{"formula": "Sn6GeSi3", "sg": "R3m", "case": "+1.5% biaxial strain in the (0001) plane", "xc": "r2SCAN meta-GGA", "cell volume per atom [A^3/atom]": 29.8}
{"formula": "AlCo₂Ta₂P", "sg": "I4̄2d", "xc": "r2SCAN meta-GGA", "cell volume per atom [A^3/atom]": 14.8}
{"formula": "tetragonal YSi₂", "case": "(001) biaxial strain, ε = +2.4%", "xc": "DFT (PBEsol)", "cell volume per atom [A^3/atom]": 19.0, "expt.": "unstrained YSi2 (P6/mmm): volume = 17.71 Å³/atom (diffraction)"}
{"formula": "InPt₂Sc₃", "sg": "P4/mmm", "xc": "r²SCAN-L", "cell volume per atom [A^3/atom]": 19.5}
{"formula": "coesite (SiO₂)", "case": "(010) biaxial strain, ε = +0.8%", "xc": "DFT (PBEsol)", "cell volume per atom [A^3/atom]": 11.8, "expt.": "unstrained SiO2 (C2/c): volume = 12.71 Å³/atom (diffraction)"}
{"formula": "AlInSe₂", "sg": "P4/mmm", "xc": "optPBE-vdW", "cell volume per atom [A^3/atom]": 24.0}
{"formula": "Fe6PtPdNi2", "sg": "P4mm", "case": "-4.5% biaxial strain in the (001) plane", "xc": "MACE-MPA-0 (machine-learned potential)", "cell volume per atom [A^3/atom]": 12.4}
{"formula": "Hf₂S₂SeTe", "sg": "P2₁/m", "xc": "DFT (PBEsol)", "cell volume per atom [A^3/atom]": 25.6}
{"formula": "AlGa₄PN₆", "sg": "R3", "xc": "r²SCAN+rVV10", "cell volume per atom [A^3/atom]": 11.1}
{"formula": "AuAgCl6", "sg": "P312", "case": "+2.25% biaxial strain in the (0001) plane", "xc": "r2SCAN meta-GGA", "cell volume per atom [A^3/atom]": 24.2}
{"formula": "Al₂CuAu₆", "sg": "C2/m", "case": "(001) biaxial strain, ε = +2.4%", "xc": "r2SCAN meta-GGA", "cell volume per atom [A^3/atom]": 16.7}
{"formula": "AuAgPd2In2", "sg": "P3m1", "xc": "PET-OMat-S (machine-learned potential)", "cell volume per atom [A^3/atom]": 18.0}
{"formula": "Co2AgSi4", "sg": "R-3m", "xc": "PET-OMat-S (machine-learned potential)", "cell volume per atom [A^3/atom]": 14.4}
{"formula": "Pt₂VHfSe₈", "sg": "P2/m", "case": "ferromagnetically ordered", "xc": "r²SCAN+D3(BJ)", "cell volume per atom [A^3/atom]": 22.2}
{"formula": "AlAg₂MgBa", "sg": "C2", "xc": "r2SCAN meta-GGA", "cell volume per atom [A^3/atom]": 25.1}
{"formula": "SrLi₂AsP", "sg": "I4mm", "xc": "DFT (PBEsol)", "cell volume per atom [A^3/atom]": 19.2}